Simulation summary

[r2SCAN+rVV10] CsTiBr3 (Cmcm): atomic volume = 31.3 A^3/atom [measured: CsTiBr3 (P63/mmc): volume = 32.27 Å³/atom (diffraction)]
[r2SCAN] Mn3Co3Sb2 (R-3m): magnetic moment per atom = 1.78 μB/atom
[a study of an altermagnet's splitting in HSE06 (with r2SCAN+U's k-mesh correction)] Ni2(PO4)F (I41/amd): HSE06-calculated average altermagnetic (AM) splitting of opposite-spin bands = 0.081 eV
[HSE06] Li7N2F (Cm): atomic volume = 8.9 A^3/atom
[r2SCAN+rVV10] Rb3TeBr (R3c): magnetic moment per atom = 0.00 μB/atom
[r2SCAN+rVV10] NiMn3S4 (Fmm2): atomic volume = 19.8 A^3/atom
[r2SCAN] Li7PaO6 (R3): theoretical density = 4.31 g/cm³, cohesion energy = 4.95 eV atom⁻¹
[r2SCAN+rVV10] KInBr2 (Cmcm): theoretical density = 3.92 g/cm³, decomposition energy ΔE_d (compound minus competing phases) = 25 meV/atom, cohesion energy = 2.97 eV atom⁻¹
[r2SCAN+U] NiIrF6 (R-3): theoretical density = 6.25 g/cm³, decomposition energy ΔE_d (compound minus competing phases) = -54 meV/atom
[r2SCAN+U] Cr3O2 (C2/m): atomic volume = 12.3 A^3/atom
[r2SCAN+D4] CdThBr6 (R3): calculated E_gap = 3.99 eV
[r2SCAN] Li2TiO3 (P3112): E_f = -2.86 eV atom⁻¹ [measured: Li2TiO3 (C2/c): formation enthalpy = -1671 kJ/mol (298.15 K, National Bureau of Standards selected value)]
[r2SCAN] FeCoNi2Al4 (P4/mmm): bulk modulus B_0 = 162 GPa
[r2SCAN+rVV10] AuPS4 (P-1): calculated E_gap = 1.15 eV
[r2SCAN] ThMnCoGe2 (P4/nmm): theoretical density = 9.24 g/cm³, cohesion energy = 4.90 eV atom⁻¹, N(E_F) = 0.519 per eV per atom
[PBE] LiGaSi2O6 (C2/c): magnetic moment per atom = 0.00 μB/atom
[r2SCAN+rVV10] MoTeSe (R3m): theoretical density = 7.24 g/cm³, decomposition energy ΔE_d (compound minus competing phases) = 30 meV/atom, cohesion energy = 4.24 eV atom⁻¹, N(E_F) = 0.03 per eV per atom
[r2SCAN] K3Ag(CN)3 (P-1): atomic volume = 26.8 A^3/atom
[r2SCAN] Ca4Cu3ThO12 (Im-3): maximum local moment m_max = 0.40 μ_B, μ_0M = 0.00 T, E(lowest non-FM order) − E(FM) = -3 meV per magnetic atom
[r2SCAN] La2YMnO6 (P21/c): atomic volume = 14.0 A^3/atom
[PBE] Li5Zn2Si (P-6m2): atomic volume = 16.7 A^3/atom
[r2SCAN] Cu3Zn2V2O10 (P-3m1): atomic volume = 17.4 A^3/atom
[PBEsol] Na2C2O4(CO3) (P-1): magnetic moment per atom = 0.00 μB/atom
[PBEsol, at 300 K with vibrations] KGaTeO5 (P-1): mean atomic volume at T = 300 K from the PBEsol functional with lattice vibrations = 15.29 A^3/atom